| crystal | symmetry | system | theory | remark | result | experiment |
|---|---|---|---|---|---|---|
| MoNbS2Se2 | P-6m2, no. 187 | ε_biax = +3% in the (0001) plane | DFT (LDA) | - | mean density of states in a window of roughly ±0.2 eV centred on E_F 0.523 states/eV per atom | - |
| fct CoPt | - | AFM, alternating (001) planes | DFT (PBE) | - | V/N 13 Å³/atom | CoPt (P4/mmm): volume = 13.34 Å³/atom (diffraction) |
| GaIn3P4 | P-43m, no. 215 | - | DFT (LDA) | - | formation energy -0.2 eV per atom | - |
| Ge5Si3 | P3m1, no. 156 | uniaxially strained by +3.6% along [1-100], zero transverse strain | Tersoff (force field) | without LO-TO splitting | highest optical phonon frequency at Γ 478 cm^-1 | - |
| MgS2Sn | P4mm, no. 99 | - | HSE06@PBE | - | calculated min. direct gap 1.806 eV | - |
| K2TaNbSe6 | Pmm2 | - | MACE-MPA-0 (machine-learned potential) | - | V/N 29 Å³/atom | - |
| C4NbTa2Ti | R3m, no. 160 | - | rev-vdW-DF2 | - | calculated E_gap 0.0 eV | - |
| CuO3Si | Pmn2_1, no. 31 | - | hybrid DFT (HSE06) | - | calculated E_gap 0.0 eV | CuO3Si (dehydrated dioptase, R-3): band gap = 3.52 eV (powder, 300 K, UV-VIS reflectance) |
| CoFeNiPt | Pm, no. 6 | - | EAM (force field) | - | lowest optical phonon frequency at Γ (imaginary shown as negative) 51.65 cm^-1 | - |
| AlO3Sc | R3c, no. 161 | - | DFT (LDA) | - | V/N 9 Å³/atom | AlO3Sc (Pnma): volume = 9.30 Å³/atom (diffraction) |
| Cu3Ru | C2/m, no. 12 | - | DFT (PBEsol) | - | mean density of states in a window of roughly ±0.2 eV centred on E_F 0.534 states/eV per atom; average Fermi velocity 4.077 10⁵ m/s | - |
| LaNaO6Ti2 | Fm-3m, no. 225 | - | MACE-MPA-0 (machine-learned potential) | - | formation energy -3.2 eV per atom | - |
| Sn3Ge3Si4 | Imm2 | +3.6% biaxial strain in the (100) plane, other dimensions held | DFT (PBE) | - | energy relative to the unstrained structure 26.11 meV/atom; average in-plane normal stress (+ tensile, − compressive) 4.105 GPa | - |
| MoPt2Se6 | P-3m1, no. 164 | - | rev-vdW-DF2 | doubtful | mean density of states in a window of roughly ±0.2 eV centred on E_F 0.260 states/eV per atom | - |
| Ca2GeO4 | Pbam, no. 55 | - | SCAN | doubtful: it includes the strain energy of another functional's geometry | formation energy -2.7 eV per atom | - |
| L12 Ir3Ta | Pm-3m, no. 221 | ε_biax = +0.75% in the (001) plane | vdW-DF-C09 | - | lowest optical phonon frequency at Γ (imaginary shown as negative) 123.3 cm^-1 | - |
| GeN8Sn5 | Pm, no. 6 | - | GLLB-SC | - | calculated E_gap 1.4 eV | - |
| AlInSb2 | R3m, no. 160 | - | PET-OMat-S (machine-learned potential) | - | bulk modulus 43 GPa | - |
| NbCo6Ge6 | P6/mmm | - | DFT (r2SCAN) | - | mean density of states in a window of roughly ±0.4 eV centred on E_F 0.591 states/eV per atom | - |
| Hf3VAlSi3 | Pm | +2.4% uniaxial strain along [010] | DFT (PBEsol) | - | V/N 16 Å³/atom | - |
| AlGaN2 | P3m1, no. 156 | uniaxial [1-100] strain of +1% | DFT (PBE) | - | hole effective mass (harmonic mean over directions) 0.610 mₑ; energy relative to the unstrained structure 0.995 meV/atom; applied uniaxial stress (σ > 0 for tension) 2.967 GPa | - |
| MoS4W | - | sheet, both in-plane lattice constants changed by -1% | DFT (PBE) | - | conduction band minimum below the vacuum level 4.0 eV | - |
| GaInS3 | C2/m, no. 12 | ε_biax = +1% in the (001) plane | DFT (r2SCAN) | - | energy relative to the unstrained structure 1.701 meV/atom; average in-plane normal stress (+ tensile, − compressive) 1.316 GPa | - |
| HfTiO4 | I-4m2 | at 5 GPa | GW (G₀W₀@PBE) | - | calculated min. direct gap 4.421 eV | - |